compound, space group, case, theory, remark, theoretical bandgap energy [eV], measured
PdCu2Sn2, No. 187, -, MS2, -, 0.00, -
CsBr3, No. 166, -, HSE06 hybrid DFT, -, 3.31, -
InGaAlAs3, No. 44, -, DFT-LDA, -, 0.31, -
Mg4IrCu, I422, at 10 GPa, AM05, -, 0.00, -
Sr3BPO3, No. 194, -, HSE06 hybrid DFT, -, 2.92, -
B7P2As3Sb2, No. 160, "biaxially strained by +3.6% in the (11-20) plane, cell otherwise fixed", TASK, -, 0.45, -
ilmenite-type MnNiO3, -, biaxially strained by -1% in the (0001) plane, ωB97X, -, 8.32, "MnNiO3 (rhombohedral, R-3): band gap 2.2 eV (nanostructure, UV-visible absorption)"
FeIr3, No. 194, -, r2SCAN meta-GGA, not the ground state, 0.00, -
Sc2ZnO4, No. 160, -, r2SCAN meta-GGA, -, 3.19, -
ZrAuCuAl, F-43m, on the lattice of ZrNiCuAl, DFT-LDA, -, 0.00, -
rhombohedral Al4C3, No. 166, "uniaxial [1-100] strain of -1.5%, laterally clamped", HSE06 hybrid DFT, -, 2.04, "unstrained Al4C3 (R-3m): band gap 2.3 eV (single crystal, optical absorption)"
zinc-blende ZnSe, F-43m, "+2% biaxial strain in the (110) plane, other dimensions held", r2SCAN+D3(BJ), -, 1.63, unstrained ZnSe (F-43m): band gap 2.71 eV (298 K)
ordered In0.75Ga0.25Sb0.5As0.5, No. 8, -, r2SCAN meta-GGA, -, 0.00, -
TiCu, Pmma, -, r2SCAN meta-GGA, doubtful: it relaxed to a cell whose proportions differ from the given one's by over 8%, 0.00, -
K2Ag2TiS4, No. 21, -, HSE06 hybrid DFT, -, 2.55, -
Y5SbP4, Immm, +4.5% shear strain between [010] and [001], DFT-LDA, -, 0.00, -
BaPtSe, No. 194, -, DFT-LDA, -, 0.00, -
HfZn2Ge, No. 123, -, DFT (PBEsol), -, 0.00, -
ScAl4As5, No. 82, -, AM05, -, 1.65, -
Y2Ru3Pt, No. 166, -, HSE06 hybrid DFT, -, 0.00, -
HfVW, P3m1, on the lattice of TiVW, TM, -, 0.00, -
cubic InN, -, biaxially strained by -1.6% in the (001) plane, SCAN0, -, 1.42, "unstrained InN (zincblende, F-43m): band gap 0.61 eV (direct)"
Cs2Li2TiTe4, C222, -, DD-RSH-CAM, -, 2.69, -
ordered Rb0.5K0.5Ba0.5Sr0.5I3, No. 146, -, r2SCAN meta-GGA, -, 4.70, -
MoNiGe, No. 187, -, DFT-LDA, -, 0.00, -
Os2S5, C2/m, -, optB86b-vdW, -, 0.00, -
As2O2Te, No. 139, -, HSE06 hybrid DFT, -, 0.00, -
ZnTiF6, Fm-3m, -3% biaxial strain in the (001) plane, r2SCAN50, -, 10.82, -
W5Ag, No. 65, "biaxially strained by +2% in the (001) plane, cell otherwise fixed", r2SCAN meta-GGA, -, 0.00, -
Pt4NiHg, No. 123, -, optB88-vdW, -, 0.00, -
Ca4Ir2PdPtZn2, No. 8, -, HSE06 hybrid DFT, -, 0.00, -
Mo3WO12, P1, +1.5% biaxial strain in the (001) plane, HISS+SOC, -, 3.42, -